DFT results

PET-OMAD-S (machine-learned potential) predicts that S₃SeZn₄ [Amm2, no. 38] has a formation energy from the elements of -0.78 eV/atom.
PBEsol predicts that the (100) surface of In2AlSb2As [Imm2] (4.4 Å film) has an E_vac − E_VBM of 5.01 eV.
AM05 predicts that HfPtSi₂ [Pmn2₁, no. 31] has a mean density of states in a window of roughly ±0.2 eV centred on EF of 0.300 states/eV per atom.
PET-OMAD-S (machine-learned potential) predicts that CdIr₄ [R-3m, no. 166] has a K0 of 272 GPa.
LDA gives the (110) surface of FeCoNi2B2 [Fmm2] (7.3 Å film) an E_vac − EF of 4.98 eV.
MACE-MPA-0 (machine-learned potential) predicts that GeN₄O₂Si₂Ti [P1, no. 1] has a K0 of 80 GPa.
PBEsol predicts that Ag₂GeO₃(100) surface [Pmmn, no. 59] (film 9.1 angstroms in thickness) has a nearest-neighbor distance averaged over all atoms of 1.883 angstrom, a vertical distance between the film's topmost and bottommost nuclei of 8.559 angstrom and a minimum distance between any two atoms of 1.681 angstrom.
PBE predicts that O₂Sn(0001) surface [P3₁21, no. 152] (film 8.3 angstroms in thickness) has a specific surface energy of 0.57 J m⁻².
PBE+D3(BJ) predicts that HfS₄V [C2/m, no. 12] has a formation energy from the elements of -1.26 eV/atom.
optB88-vdW predicts that a sheet of S₃Sb₄Se₃ [P2/m, no. 10] (thickness of 2 layers) has an E_vac − E_VBM of 5.76 eV.
EAM (force field) predicts that fcc Ni has a mean atomic volume of 10.9 Å³/atom. When it is measured, the volume is 10.94 Å³/atom (293 K, diffraction).
PBE predicts that the Ta_Mo defect in scheelite-type MoO₄Pb (1/4 substitution) (remark: doubtful: the moment doesn't fit the electron count, so bands are partly filled on this k-mesh) has a total magnetic moment per cell of 0.511 μ_B and a highest spin magnetic moment among all atomic sites of 0.049 μ_B.
PBE predicts that the neutral Hᵢ defect in AlGa₃N₄ [Cm, no. 8] (32-atom host supercell, chemical potentials taken from the elemental phases) (remark: doubtful: it includes the strain energy of another functional's geometry) has an energy of formation of 3.30 eV.
WC gives B2 TiZn(110) surface [Pm-3m, no. 221] (film 10.9 angstroms in thickness) an E_vac − EF of 4.30 eV.
PBE0@PBE gives a sheet of BiSbTe₃ [C2/m, no. 12] (thickness of 2 layers) an EA of 3.99 eV.
PBEsol predicts that AlAs₃Ga₂(100) surface [Imm2, no. 44] (film 4.0 angstroms in thickness) has a calculated band gap of 1.64 eV.